| compound | symmetry | system | experimental value | functional | remark | result |
|---|---|---|---|---|---|---|
| Rh2Ga2Sn | P-3m1 | - | - | vdW-DF | - | lowest q = 0 optical phonon frequency ν_opt (minus sign if imaginary) 79.13 cm-1 |
| AgC2N3 | Pnma | -1% biaxial strain in the (001) plane | - | B1WC | - | theoretical minimum direct band gap 4.979 eV |
| SrNbNO2 | I4cm | - | - | HSE06 hybrid DFT | - | unit-cell edge length a 5.561 Å; c lattice constant 8.641 Å; density 5.631 g/cm³; average distance from each atom to its closest neighbor 2.037 Å; minimum first-shell distance around Nb 1.805 Å; longest Nb bond length in the first coordination shell 2.020 Å |
| Co4Al3Si | P4/mmm | - | - | PBEsol+DMFT | - | theoretical band gap Eg 0.00 eV |
| AgMgSn | I4mm | - | - | HSE06 hybrid DFT | doubtful: it relaxed to a cell whose proportions differ from the given one's by over 8% | lowest q = 0 optical phonon frequency ν_opt (minus sign if imaginary) 43.30 cm-1 |
| Na4Be4AsP3 | I4mm | - | - | r2SCAN meta-GGA | doubtful | average electron effective mass 0.44 mₑ |
| Zr8AlGa | P4/m | - | - | PET-OMat-S (machine-learned potential) | - | bulk modulus K 86 GPa |
| LaRuBN | P4/nmm | - | - | r2SCAN meta-GGA | - | mean atomic volume 14.0 Å^3/atom |
| LiAgSc2Te4 | I-4 | - | - | PET-OMAD-S (machine-learned potential) | - | E_form -0.77 eV/atom |
| Ga4B2As3Sb3 | P3m1 | +0.5% biaxial strain in the (0001) plane | - | r2SCAN meta-GGA | without LO-TO splitting | highest Γ-point phonon frequency 631 cm-1 |
| Pb2Ti3O8 | C2/m | +0.5% biaxial strain in the (010) plane | - | r2SCAN meta-GGA | - | mean atomic volume 14.0 Å^3/atom |
| ScVO4 | P2/c | -2.4% uniaxial strain along [010], other dimensions held | unstrained ScVO4 (I41/amd): optical gap 3.49 eV (77 K, lowest band of the luminescence excitation spectrum) | HSE06 hybrid DFT | - | theoretical minimum direct band gap 3.592 eV |